DFT results

| Crystal | Space group | System | Method | Remark | Result | measured |
|---|---|---|---|---|---|---|
| C3H3N7S3 | P-1 | - | revPBE0 | - | calculated band gap 2.45 eV | - |
| 27H-SiC | - | -0.5% uniaxial strain parallel to [11-20] | EDIP (force field) | - | mean atomic volume 10.3 Å^3/atom | unstrained SiC (R3m): volume = 10.33 Å³/atom (diffraction) |
| In5BAlP7 | R3m | - | PET-MAD-S 1.6 (machine-learned potential) | without LO-TO splitting | top zone-centre optical mode 707 cm-1 | - |
| Fr2NiH4 | I4/mmm | - | r²SCAN | - | mean atomic volume 24.3 Å^3/atom | - |
| Cr3Co | Pm-3n | +1.6% [001] uniaxial strain, lateral dimensions fixed | PBEsol+DMFT | - | largest local d moment surviving at long times in the paramagnet 0.380 μB; largest instantaneous d-shell magnetic moment 2.016 μB; quasiparticle mass enhancement 1.494 | - |
| Ir2RhS8 | P-1 | - | PET-OMAD-S (machine-learned potential) | - | heat of formation -0.47 eV/atom | - |
| B20 PtAl | - | -2.4% [001] uniaxial strain, lateral dimensions fixed | PBEsol+SOC | - | DOS within ~0.2 eV of EF 0.189 states/eV per atom; E_strain 8.781 meV/atom; uniaxial stress (+ tensile, − compressive) -8.440 GPa | - |
| Sr2PbO4 | P21/c | - | PBEsol | - | average electron effective mass 0.40 m0 | - |